Computed values

When Cu2Ti3TeP6O24 in R3 (-1.5% biaxial strain in the (0001) plane) is calculated with DFT (r2SCAN), the cell volume per atom is 12.5 A^3/atom.

We ran DFT-PBEsol on orthorhombic FeMnPtNi in No. 47 (remark: not the ground state) and found that its cell volume per atom is 12.1 A^3/atom.

When Zr3TiN4 in R-3m (-1% biaxial strain in the (0001) plane) is calculated with DFT-PBEsol, the cell volume per atom is 11.1 A^3/atom.

We ran DFT (r2SCAN) on cubic MgPb₂TeO₆ in No. 225 and found that its cell volume per atom is 12.7 A^3/atom. In the lab, MgPb2TeO6 (Fm-3m) shows a volume of 12.72 Å³/atom (diffraction).

When tetragonal Al₃FeCo₂Ni₂ in No. 107 is calculated with DFT-PBEsol, the cell volume per atom is 11.4 A^3/atom.

When orthorhombic TiPtSi₂ in No. 31 is calculated with PET-MAD-S 1.6 (machine-learned potential), the cell volume per atom is 15.5 A^3/atom.

When monoclinic HfPtS₄ in No. 10 (under biaxial strain of +1.5% in the (100) plane) is calculated with r2SCAN+D3(BJ), the cell volume per atom is 20.8 A^3/atom.

We ran PBEsol+D3 on matlockite-type BaFI and found that its cell volume per atom is 27.3 A^3/atom. Experimentally, it has a volume of 28.74 Å³/atom (diffraction).

We ran DFT-PBE on low quartz (silica) and found that its cell volume per atom is 13.4 A^3/atom. In experiments on SiO2 (P3221), the volume is 12.58 Å³/atom (298 K, diffraction).

When hexagonal YH₂Cl in No. 191 is calculated with PET-OMAD-S (machine-learned potential), the cell volume per atom is 16.3 A^3/atom.

When Al3GaO6 in R32 (R32 order with 46% unlike pairs) is calculated with MACE-MPA-0 (machine-learned potential), the cell volume per atom is 9.0 A^3/atom.

We ran DFT-PBE on FePO4 in Cmcm (+1% biaxial strain in the (001) plane) and found that its cell volume per atom is 11.4 A^3/atom. Measurements on unstrained FePO4 (P3121) find a volume of 13.62 Å³/atom (173 K, diffraction).

When In4PAs3 in I-42m is calculated with PET-OMat-S (machine-learned potential), the cell volume per atom is 28.8 A^3/atom.

We ran DFT-PBE on orthorhombic GeSi₅ in No. 44 and found that its cell volume per atom is 21.3 A^3/atom.

When NbWCN in Pmm2 (-4.5% biaxial strain in the (010) plane) is calculated with PET-OMat-S (machine-learned potential), the cell volume per atom is 10.3 A^3/atom.

When monoclinic LaScSi₂O₇ in No. 5 is calculated with DFT-PBEsol, the cell volume per atom is 12.7 A^3/atom.

When BaReO3 in P63mc is calculated with MACE-MPA-0 (machine-learned potential) (remark: doubtful: it relaxed to a cell whose proportions differ from the given one's by over 8%), the cell volume per atom is 15.2 A^3/atom.

When trigonal HoCrTeO₆ in No. 163 is calculated with PBE+U, the cell volume per atom is 12.6 A^3/atom.

We ran DFT-PBE on orthorhombic Fe₉Pt₂Ge in No. 65 (uniaxially strained by -0.5% along [100]) and found that its cell volume per atom is 12.6 A^3/atom.

We ran DFT-PBE on In2GaAlP4 in P3m1 and found that its cell volume per atom is 23.6 A^3/atom.

When rhombohedral LaBiFe₂O₆ in No. 155 (at p = 5 GPa) is calculated with SevenNet-l3i5 (machine-learned potential), the cell volume per atom is 11.7 A^3/atom.

We ran PBE+D3 on trigonal CdZn₃S₂Se₂ in No. 156 and found that its cell volume per atom is 22.3 A^3/atom.

When tetragonal zirconium germanate in No. 115 (at p = 12 GPa) is calculated with DFT-PBEsol, the cell volume per atom is 9.9 A^3/atom. Experimentally, ZrGeO4 (I41/a) at ambient pressure has a volume of 10.41 Å³/atom (diffraction).

When orthorhombic InGaPAs in No. 25 (under biaxial strain of +1.5% in the (001) plane) is calculated with DFT-PBE, the cell volume per atom is 25.4 A^3/atom.